First-principles data

ordered In0.5Al0.5P (space group P-4m2), (001) plane strained biaxially by -0.8% | r2SCAN meta-GGA (remark: without LO-TO splitting) | highest phonon wavenumber at q = 0 (without LO–TO splitting): 418 cm-1
Si2GeSn (space group P3m1) | DFT (PBEsol) (remark: without LO-TO splitting) | highest phonon wavenumber at q = 0 (without LO–TO splitting): 430 cm-1
TaGe (space group F-43m) | r2SCAN+rVV10 (remark: without LO-TO splitting) | highest phonon wavenumber at q = 0 (without LO–TO splitting): 246 cm-1
CuInF4 (space group C2/m), -1.6% biaxial strain in the (001) plane | PBE+D3(BJ) (remark: doubtful; without LO-TO splitting) | highest phonon wavenumber at q = 0 (without LO–TO splitting): 414 cm-1
gallium mononitride | DFT (PBE) (remark: without LO-TO splitting) | highest phonon wavenumber at q = 0 (without LO–TO splitting): 659 cm-1; vs expt.: highest zone-centre phonon = 692 cm⁻¹ (300 K, inelastic x-ray scattering)
lithium fluoride | DFT (PBEsol) (remark: without LO-TO splitting) | highest phonon wavenumber at q = 0 (without LO–TO splitting): 306 cm-1; vs expt.: highest zone-centre phonon = 305.2 cm⁻¹
GeBiSbSe4 (space group R3m) | DFT-LDA (remark: without LO-TO splitting) | highest phonon wavenumber at q = 0 (without LO–TO splitting): 209 cm-1
InAl2 (space group I4/mmm), at 4 GPa | DFT (PBEsol) (remark: without LO-TO splitting) | highest phonon wavenumber at q = 0 (without LO–TO splitting): 293 cm-1
indium monoarsenide, under uniaxial strain of -0.75% in the [111] direction | PET-OMat-S+D3(BJ) (machine-learned potential) (remark: without LO-TO splitting) | highest phonon wavenumber at q = 0 (without LO–TO splitting): 211 cm-1; vs expt.: unstrained InAs (F-43m): highest zone-centre phonon = 217 cm⁻¹ (at room temperature, by Raman scattering)
InBPSb (space group R3m), under 3 GPa pressure | r2SCAN meta-GGA (remark: without LO-TO splitting) | highest phonon wavenumber at q = 0 (without LO–TO splitting): 702 cm-1
cubic perovskite potassium zinc trifluoride, under uniaxial strain of -2% in the [001] direction | DFT (PBEsol) (remark: without LO-TO splitting) | highest phonon wavenumber at q = 0 (without LO–TO splitting): 478 cm-1; vs expt.: unstrained KZnF3 (Pm-3m): highest zone-centre phonon = 408.1 cm⁻¹ (single crystal, infrared reflectivity at room temperature)
barium dihydride (space group Fm-3m) | PET-OMat-S (machine-learned potential) (remark: without LO-TO splitting) | highest phonon wavenumber at q = 0 (without LO–TO splitting): 736 cm-1